Computed values

r2SCAN gives a (001)-oriented surface of BiY2O2 in I4/mmm a work function φ of 5.3 eV. B3LYP-D3(BJ) saddle energies with OrbMol vibrations in Eyring rates predicts that HF in the presence of trifluoroacetic acid (TFA) at 120 °C and 3000 Pa (remark: the pressure is the additive's, beside 1,000 Pa of HF) has an additive-assisted fraction of the nitride etch rate of 1 and a log₁₀(selectivity for nitride) of 8.54. r2SCAN predicts that RuAcGe in P4/nmm has a magnetic moment of 0.0 μ_B/atom. PBE segregation energy in McLean's isotherm predicts that a polycrystal of Cu + 0.102% Ag with 80 nm grains separated by Σ5(310) boundaries has a residual solute concentration in the matrix of 0.002 at%. rev-vdW-DF2 predicts that Tl3NaOBr2 in Imm2 has an atomic volume of 31 Å3/atom. Our DFT code (PBEsol) gives Si: silicon with 1 C, 1 P and 1 H added, and 1 Si removed, in charge state +2, structure 727910 an energy relative to the initial configuration of -2.31 eV. r2SCAN gives Ca2Si (dicalcium silicide) in P6_3/mmc a calculated density of 2.31 g/cm^3, an E_compound − E_competing phases of 54 meV per atom, an E_coh of 3.44 eV atom⁻¹ and a DOS at the Fermi level of 0.06 per eV per atom. Measurements on Ca2Si (PbCl2 type, Pnma) find a density of 2.17 g/cm³. r2SCAN gives a (11-20)-oriented surface of Chevrel-phase Mo6YS8 a work function φ of 5.2 eV. r2SCAN gives Mo2SbS2 in P2_1/m a magnetic moment of 0.0 μ_B/atom. r2SCAN gives the (02-21) surface of Li2Al3SbO8 in R-3m (remark: may be polar) a surface formation energy of 1.8 J/m2. PBE predicts that the (10-11) surface of La in P6/mmm has a work function φ of 2.9 eV. In the lab, La (P63/mmc) shows a work function of 3.3 eV (thermal work function). PBEsol gives WC/HfO2 (1.4 nm)/SiO2 (0.7 nm) with 3 N in the oxygen plane an ideal work of adhesion of 6.99 J/m2. HSE06, with the vacuum from r²SCAN+rVV10 gives a (110)-oriented surface of chalcopyrite zinc silicon diphosphide an ionization energy I from DFT-HSE06 of 5.89 eV and an EA (HSE06, most stable surface) of 3.97 eV. Our DFT code (r²SCAN) predicts that SnS doped to 10^18.15 cm⁻³ with sodium, grown at 700 °C in 10^−2.5 bar of hydrogen with the anion chemical potential a fraction 1 of the way from the anion-poor to the anion-rich limit, and subsequently annealed at 275 °C (remark: hydrogen from H2 or its compound with the anion, whichever gives it the lower chemical potential) has a log₁₀ of the valence-band hole concentration in cm⁻³ of 20.41, an acceptor binding energy of 0.00141 eV, a log₁₀ of the concentration of compensating charges in cm⁻³ of 15.06 and a dopant supersaturation of -0.634 eV. PBEsol gives CaSiN2 (calcium silicon nitride) in P2_12_12_1 an atomic volume of 12 Å3/atom. Experiment gives CaSiN2 (Pbca) a volume of 12.11 Å³/atom (150 K, diffraction). r2SCAN predicts that Zr2CSb2 in R-3m has an atomic volume of 22 Å3/atom. Our DFT code (PBE) predicts that CoSi2 in the type-B orientation on silicon with a substrate doping of 3 × 10²⁰ cm⁻³ has an electron SBH of 0.385 eV, an ideal work of adhesion of 2.79 J/m2, a depth of the Fermi energy within the bands of the slab itself of 0.00 eV, a log10 specific contact resistivity, n-type of -9.01 Ω cm² and a log10 specific contact resistivity, p-type of -8.98 Ω cm². r²SCAN+rVV10 predicts that a (111)-oriented surface of Pt4LaK in F-43m has a surface formation energy of 1.3 J/m2. the study of doping limits (r²SCAN, against HSE06's band edges) predicts that Na2CeO3 in C2/m has a p-type dopability limit above the valence band edge of 1.33 eV and an upper limit of the Fermi level under n-type doping, measured down from the CBM of 0.14 eV. DD-r²SCANH gives Cr2NaK3O8 in P-3m1 an Eg^dir − Eg (DD-r2SCANH) of 0.04 eV. VASP (PBEsol with hybrid band edges) predicts that BP, doped with 10^19.3 cm⁻³ Be, grown at 1100 °C with anion share 0.7 has a log₁₀ of the valence-band hole concentration in cm⁻³ of 19.30, a log₁₀ of the concentration of compensating charges in cm⁻³ of 16.2 and a dopant supersaturation of 0.360 eV. Our DFT code (PBEsol) predicts that SiC: 4H-SiC with 1 Al and 2 C added, and 2 Si removed, in charge state −1, structure 2aed38 has an energy relative to the initial configuration of -4.51 eV. VASP (PBE) predicts that a 10-µm-thick 2H-AlGa3N4 drift layer doped to 6 × 10¹⁶ cm⁻³ has a reverse bias at breakdown of 446 V, an E_max at breakdown of 3.29 MV/cm, a tunneling current density at breakdown (log10) of -1.01 A/cm² and a field giving 10⁴ impact ionizations per electron per centimeter of 3.73 MV/cm. r2SCAN gives a (11-21)-oriented surface of ZnNiDy in P-62m a r2SCAN molecular adsorption energy of CH4 of -0.22 eV.